First-principles data

We ran rSCAN on ordered In₀.₅Ga₀.₅N in P6₃mc and found that its effective mass of electrons is 0.10 mₑ.
When ScGaO₃ in R32 (lattice fixed to that of InGaO₃) is calculated with revPBE, the effective mass of electrons is 0.38 mₑ.
We ran DFT-HSE06 on Sr₂TiMoO₆ in I4/m (under biaxial strain of +2% in the (110) plane) and found that its largest local spin magnetic moment μ_spin is 0.905 μB.
We ran DFT-PBEsol on NaSbF₆ in Fm3̄m and found that its average volume per atom is 18.4 A^3/atom. Measurements on it find a volume of 17.13 Å³/atom (diffraction).
We ran PBE0@PBE on ordered PbS₀.₁₂₅Se₀.₅Te₀.₃₇₅ in P3m1 and found that its calculated electronic band gap is 2.02 eV.
We ran HSE06@PBE on ZnSn₂GeO₄ in Cm (under biaxial strain of +2.4% in the (100) plane) and found that its calculated electronic band gap is 2.07 eV.
We ran RPBE on ordered InP₀.₅As₀.₅ in P4̄m2 (remark: without LO-TO splitting) and found that its highest phonon wavenumber at q = 0 (without LO–TO splitting) is 272 1/cm.
We ran DFT-PBE on Pr₂Ni₈As in Amm2 and found that its average volume per atom is 14.9 A^3/atom.
When ordered W₀.₂₅Mo₀.₇₅S₂ in Imm2 is calculated with PBE+D3(BJ), the cell length a is 3.150 angstrom, the lattice constant b is 24.16 angstrom, the lattice parameter c is 5.456 angstrom, the calculated density is 5.826 g/cm3, the mean NN distance is 2.401 angstrom and the shortest Mo–neighbor distance in the first coordination shell is 2.400 angstrom.
When PdS₂ in Pa3̄ (lattice fixed to that of PdSe₂) is calculated with AM05, the electronic DOS in a window of about ±0.4 eV centered on the Fermi energy is 0.621 states/eV per atom.
When Ru₅Cu₂Al₇ in P4/mmm (under biaxial strain of +2.4% in the (001) plane) is calculated with DFT-r2SCAN, the cell length a is 3.094 angstrom, the lattice parameter c is 19.88 angstrom, the calculated density is 7.167 g/cm3, the mean NN distance is 2.583 angstrom, the shortest Ru–neighbor distance in the first coordination shell is 2.534 angstrom and the largest Ru–ligand distance in the first coordination shell is 3.094 angstrom.
When ordered GaTe₀.₂₅Se₀.₂₅S₀.₅ in P3m1 is calculated with GW (G0W0 from PBEsol), the calculated electronic band gap is 0.99 eV.
When β-CoGa (under biaxial strain of -1.5% in the (001) plane) is calculated with DFT-r2SCAN, the electronic DOS in a window of about ±0.2 eV centered on the Fermi energy is 0.538 states/eV per atom, the average vF is 2.929 10⁵ m/s, the E_strained − E_unstrained is 3.582 meV/atom and the mean in-plane stress σ∥ (positive = tensile) is -2.491 GPa.
When GeHfO₄ in F4̄3m is calculated with r²SCAN+D3(BJ)-ATM (remark: without LO-TO splitting), the highest phonon wavenumber at q = 0 (without LO–TO splitting) is 1037 1/cm.
When ZrTiWN₃ in P3m1 is calculated with DFT-PBE, the electronic DOS in a window of about ±0.2 eV centered on the Fermi energy is 0.481 states/eV per atom.
We ran Tersoff (force field) on GeSi₂ in C2/m (uniaxially strained by +2.4% along [100]) and found that its E_strained − E_unstrained is 5.882 meV/atom and its tension-positive uniaxial stress is 3.772 GPa.
When beta-MnB (at p = 4.5 GPa) is calculated with DFT-PBEsol, the largest B–ligand distance in the first coordination shell is 1.792 angstrom and the ΔV/V is -1.563 %.
We ran PBE+D3(BJ) on γ-LiBO₂ and found that its calculated minimum vertical band gap is 7.494 eV. In experiments on LiBO2 (P21/c), the optical gap is 7.56 eV (vacuum-UV transmission cutoff).
When GeVCSn in P3m1 (on the lattice of GeSiCSn) is calculated with DFT-PBEsol, the mean NN distance is 2.184 angstrom.
We ran DFT (LDA) on Heusler Ru₂FeSn (under biaxial strain of +1.2% in the (001) plane) and found that its electronic DOS in a window of about ±0.2 eV centered on the Fermi energy is 0.843 states/eV per atom, its average vF is 2.958 10⁵ m/s, its spin polarization ratio near the Fermi energy is 39.12 % and its largest local spin magnetic moment μ_spin is 2.963 μB. Measurements on Ru2FeSn (Fm-3m) find an ordered moment of 3.16 μB (for Fe, at 15 K, by neutron diffraction, on a powder).
When Cd₃SSeTe in P3m1 (under biaxial strain of -1.5% in the (0001) plane) is calculated with Stillinger-Weber (force field) (remark: without LO-TO splitting), the highest phonon wavenumber at q = 0 (without LO–TO splitting) is 357 1/cm.
We ran PET-MAD-S 1.6 (machine-learned potential) on In3Ga3As5Sb in Cm (+1.5% uniaxial strain along [010]) and found that its average volume per atom is 26.7 A^3/atom.
When La₂Co₃ in Cmce (uniaxially strained by +3% along [100]) is calculated with DFT-PBE, the electronic DOS in a window of about ±0.2 eV centered on the Fermi energy is 0.994 states/eV per atom, the spin polarization ratio near the Fermi energy is -30.52 %, the largest local spin magnetic moment μ_spin is 0.816 μB, the E_strained − E_unstrained is 2.356 meV/atom and the tension-positive uniaxial stress is 1.149 GPa. When unstrained La2Co3 (Cmce) is measured, the ordered moment is 0.35 μB (powder, for Co, neutron diffraction).
When TiSiC₂ in P6₃mc is calculated with PET-MAD-S 1.6 (machine-learned potential) (remark: without LO-TO splitting), the highest phonon wavenumber at q = 0 (without LO–TO splitting) is 825 1/cm.
When an atomically thin sheet of ordered MoSe₀.₅Te₁.₅ (uniaxial strain of +1% parallel to the shortest primitive vector) is calculated with DFT-PBE, the E_strained − E_unstrained is 0.791 meV/atom and the σ2D (uniaxial, tensile positive) is 0.807 N/m.
When Na₆SbPTe₈ in Amm2 is calculated with DFT-HSE06, the calculated minimum vertical band gap is 0.439 eV.
When white tin (Sn) (under biaxial strain of +1% in the (001) plane) is calculated with revTPSS, the calculated electronic band gap is 0.00 eV. Experimentally, unstrained Sn (I41/amd) has a band gap of 0 eV (a metal, no gap).
We ran r²SCAN+D4 on ordered In₀.₅Ga₀.₅S₀.₅Se₀.₅ in Pm and found that its effective mass of electrons is 0.15 mₑ.
We ran GW (G0W0 from PBE) on rocksalt SrS in Fm3̄m (at p = 1.5 GPa) and found that its calculated electronic band gap is 3.91 eV. In the lab, SrS (Fm-3m) at ambient pressure shows a band gap of 4.1 eV (298 K).
When ordered ZnSe₀.₅Te₀.₅ in P3m1 is calculated with PET-OMat-S+D3(BJ) (machine-learned potential), the average volume per atom is 25.5 A^3/atom.
When BaSnHf₂O₆ in P4/mmm is calculated with SevenNet-0 (machine-learned potential), the polycrystalline shear modulus in the Voigt-Reuss-Hill approximation is 82.42 GPa, the polycrystalline Young's modulus (Hill) is 212.8 GPa, the elastic tensor component C11 is 307.4 GPa, the elastic tensor component C12 is 106.7 GPa, the elastic tensor component C13 is 95.64 GPa and the elastic tensor component C33 is 313.6 GPa.
We ran PET-OMAD-S+D3(BJ) (machine-learned potential) on InGa₂As₃ in P3m1 (remark: without LO-TO splitting) and found that its highest phonon wavenumber at q = 0 (without LO–TO splitting) is 259 1/cm.